Computed values

| Formula | Space group | Case | Theory | Calculated smallest direct gap [eV] | observed |
|---|---|---|---|---|---|
| cubic CsPbF3 | Pm-3m | - | HSE06+D3(BJ) | 4.028 | - |
| wurtzite zinc telluride | P63mc | at 4 GPa | HSE | 2.571 | ZnTe (P63mc): band gap = 2.3 eV (nanostructure, micro-photoluminescence of single nanowires at room temperature) |
| BiSbTe3 | P21/m | -1% biaxial strain in the (001) plane | vdW-DF-cx | 0.243 | - |
| hafnium titanate | P21/m | - | GGA-PBE | 2.856 | - |
| YTaO4 | P-4m2 | - | GGA-PBEsol | 2.878 | YTaO4 (C2/c): optical gap = 5.0 eV (single crystal, absorption edge from Tauc plots of polarized transmittance) |
| InNbO4 | Cmmm | - | HSEsol | 3.499 | - |
| In2GaAlO6 | P-6m2 | - | r²SCAN | 2.825 | - |
| Hf2GeSiO8 | I-4 | -1.5% biaxial strain in the (110) plane | HSE06@PBE | 6.545 | - |